crystal	symmetry	functional	remark	result	measured
In6P3SbAs2	P31m	DFT-PBEsol	doubtful: the k-mesh, or the interpolation on it, may be too coarse	Voigt–Reuss–Hill shear modulus 23.86 GPa; E_VRH 62.89 GPa; Poisson's ratio (Hill) 0.318; HV (empirical estimate) 3.603 GPa; polycrystalline longitudinal sound velocity 4.120 km s⁻¹; speed of sound (shear waves, polycrystal) 2.130 km s⁻¹	-
HfZr2SSe5	Cm	PBE+D3(BJ)	-	Voigt–Reuss–Hill shear modulus 26.75 GPa; E_VRH 64.54 GPa; highest Gamma-point phonon wavenumber of the calculated cell 291.1 cm-1; E_mix (ref. Hf3SSe5 and Zr3SSe5, both Cm) -0.497 meV/atom; Poisson's ratio (Hill) 0.206	-
ordered InSe0.75S0.25	Pm-3m	PET-MAD-S 1.6 (machine-learned potential)	-	Voigt–Reuss–Hill shear modulus 22.54 GPa; E_VRH 59.36 GPa; highest Gamma-point phonon wavenumber of the calculated cell 148.5 cm-1; E_mix (ref. InSe and InS, both Fm-3m) 7.740 meV/atom; Poisson's ratio (Hill) 0.317; polycrystalline longitudinal sound velocity 3.698 km s⁻¹	-
Si	-	DFT-PBEsol	-	Voigt–Reuss–Hill shear modulus 61.43 GPa; E_VRH 151.3 GPa; c11 156.5 GPa; c12 62.42 GPa; c44 73.45 GPa; Poisson's ratio (Hill) 0.231	shear modulus 66.2 GPa, Young's modulus 161 GPa (polycrystal, polysilicon), C11 166 GPa (diamond, single crystal, pure), C12 63.9 GPa (cubic, single crystal, 298 K), C44 79.57 GPa (diamond, 293 K), Poisson's ratio 0.22 (diamond, single crystal)
Hg3Zn3Te5Se	P31m	Stillinger-Weber (force field)	-	Voigt–Reuss–Hill shear modulus 17.35 GPa; E_VRH 46.68 GPa; highest Gamma-point phonon wavenumber of the calculated cell 291.5 cm-1; E_mix (ref. HgZnSe2 and HgZnTe2, both P3m1) 8.272 meV/atom	-
FeAg3	Pm-3m	MACE-MPA-0 (machine-learned potential)	not the ground state	Voigt–Reuss–Hill shear modulus 30.75 GPa; E_VRH 83.24 GPa; highest Gamma-point phonon wavenumber of the calculated cell 168.1 cm-1; mixing energy relative to Ag and Fe in the Fm-3m structure 324.2 meV/atom; Poisson's ratio (Hill) 0.353; polycrystalline longitudinal sound velocity 3.798 km s⁻¹	-
magnesium zinc cadmium oxide (MgZn2Cd3O6)	C2	SevenNet-0+D3(BJ) (machine-learned potential)	-	Voigt–Reuss–Hill shear modulus 25.66 GPa; E_VRH 71.65 GPa; highest Gamma-point phonon wavenumber of the calculated cell 499.7 cm-1; E_mix (ref. MgZn5O6 and MgCd5O6, both C2) 15.83 meV/atom	-
Al2NP	Pmn21	DFT-PBEsol	-	Voigt–Reuss–Hill shear modulus 50.90 GPa; E_VRH 133.7 GPa; highest Gamma-point phonon wavenumber of the calculated cell 620.5 cm-1; Poisson's ratio (Hill) 0.313; HV (empirical estimate) 7.686 GPa; polycrystalline longitudinal sound velocity 8.150 km s⁻¹	-
Mo3S4SeTe	Cm	PET-OMat-S+D3(BJ) (machine-learned potential)	-	Voigt–Reuss–Hill shear modulus 35.94 GPa; E_VRH 89.49 GPa; Poisson's ratio (Hill) 0.245	-
tantalum vanadium oxide (TaV3O8)	C2/m	CHGNet 0.3.0 (machine-learned potential)	-	Voigt–Reuss–Hill shear modulus 57.85 GPa; E_VRH 158.2 GPa; highest Gamma-point phonon wavenumber of the calculated cell 748.2 cm-1; Poisson's ratio (Hill) 0.367; polycrystalline longitudinal sound velocity 6.856 km s⁻¹; speed of sound (shear waves, polycrystal) 3.139 km s⁻¹	-
MoSiC2	P63mc	PET-OMat-S (machine-learned potential)	-	Voigt–Reuss–Hill shear modulus 70.92 GPa; E_VRH 190.5 GPa; c11 283.1 GPa; c12 155.9 GPa; c13 137.2 GPa; c33 408.2 GPa	-
ordered AlSe0.5S0.5	P63mc	PET-OMAD-S+D3(BJ) (machine-learned potential)	-	Voigt–Reuss–Hill shear modulus 21.97 GPa; E_VRH 55.15 GPa; c11 100.9 GPa; c12 31.18 GPa; c13 14.75 GPa; c33 45.88 GPa	-
B8P3N5	Cm	SevenNet-l3i5 (machine-learned potential)	doubtful: it relaxed to a cell whose proportions differ from the given one's by over 8%	Voigt–Reuss–Hill shear modulus 130.7 GPa; E_VRH 326.1 GPa; highest Gamma-point phonon wavenumber of the calculated cell 1027 cm-1; E_mix (ref. BN and BP, both P63mc) 452.5 meV/atom; Poisson's ratio (Hill) 0.247; HV (empirical estimate) 19.73 GPa	-
ordered GaSe0.75S0.25	Cm	MACE-MPA-0+D3(BJ) (machine-learned potential)	-	Voigt–Reuss–Hill shear modulus 20.36 GPa; E_VRH 51.54 GPa; Poisson's ratio (Hill) 0.266	-
ordered Al0.5Ga0.5Sb	P3m1	DFT-PBEsol	-	Voigt–Reuss–Hill shear modulus 29.17 GPa; E_VRH 73.87 GPa; c11 96.09 GPa; c12 34.89 GPa; c13 25.10 GPa; c33 112.1 GPa	-
gallium antimonide (GaSb)	-	DFT-PBE	doubtful	Voigt–Reuss–Hill shear modulus 18.62 GPa; E_VRH 49.26 GPa; c11 68.01 GPa; c12 35.38 GPa; c44 20.35 GPa; Poisson's ratio (Hill) 0.323	shear modulus 35.4 GPa (zincblende, isotropic polycrystal average), Young's modulus 76 GPa (cubic, 298 K), C11 88.4 GPa (at 298 K, from ultrasonic wave velocities), C12 40.3 GPa (at 298 K, from ultrasonic wave velocities), C44 43.25 GPa (zincblende, single crystal, 298 K), Poisson's ratio 0.3 (sphalerite)
In6AsP2Sb3	P31m	PET-OMAD-S (machine-learned potential)	-	Voigt–Reuss–Hill shear modulus 21.22 GPa; E_VRH 55.57 GPa; highest Gamma-point phonon wavenumber of the calculated cell 297.6 cm-1; E_mix (ref. In2PSb and In2AsSb, both P3m1) -1.288 meV/atom; Poisson's ratio (Hill) 0.309; HV (empirical estimate) 3.205 GPa	-
cadmium zinc chloride (Cd2ZnCl6)	C2/m	PET-OMat-S+D3(BJ) (machine-learned potential)	-	Voigt–Reuss–Hill shear modulus 10.07 GPa; E_VRH 26.13 GPa; Poisson's ratio (Hill) 0.297	-
ordered Ge1.5Si1.5N4	Cc	MACE-MPA-0 (machine-learned potential)	-	Voigt–Reuss–Hill shear modulus 100.6 GPa; E_VRH 255.2 GPa	-
ordered Cd0.8Zn0.2S	Cm	PET-OMAD-S (machine-learned potential)	-	Voigt–Reuss–Hill shear modulus 19.47 GPa; E_VRH 52.91 GPa; Poisson's ratio (Hill) 0.359; polycrystalline longitudinal sound velocity 4.305 km s⁻¹; speed of sound (shear waves, polycrystal) 2.021 km s⁻¹; elastic Debye temperature θD 236.4 K	-
intermetallic NiCu2Al	R-3m	MACE-MPA-0 (machine-learned potential)	-	Voigt–Reuss–Hill shear modulus 58.08 GPa; E_VRH 151.8 GPa; c11 218.5 GPa; c12 94.05 GPa; c13 79.44 GPa; c33 237.4 GPa	-
Pd4GeSi	C2/m	PET-OMAD-S (machine-learned potential)	doubtful	Voigt–Reuss–Hill shear modulus 27.64 GPa; E_VRH 78.45 GPa; Poisson's ratio (Hill) 0.419; polycrystalline longitudinal sound velocity 4.603 km s⁻¹; speed of sound (shear waves, polycrystal) 1.717 km s⁻¹; elastic Debye temperature θD 232.5 K	-
GaAlP2	R3m	DFT-PBE	-	Voigt–Reuss–Hill shear modulus 48.92 GPa; E_VRH 121.9 GPa; c11 153.8 GPa; c12 47.60 GPa; c13 38.19 GPa; c33 162.9 GPa	-
GePbSi2C3Sn	Cm	PET-OMAD-S (machine-learned potential)	-	Voigt–Reuss–Hill shear modulus 63.49 GPa; E_VRH 162.4 GPa; highest Gamma-point phonon wavenumber of the calculated cell 714.4 cm-1; E_mix (ref. GeSi3C3Sn and GePb3C3Sn, both Cm) 59.24 meV/atom	-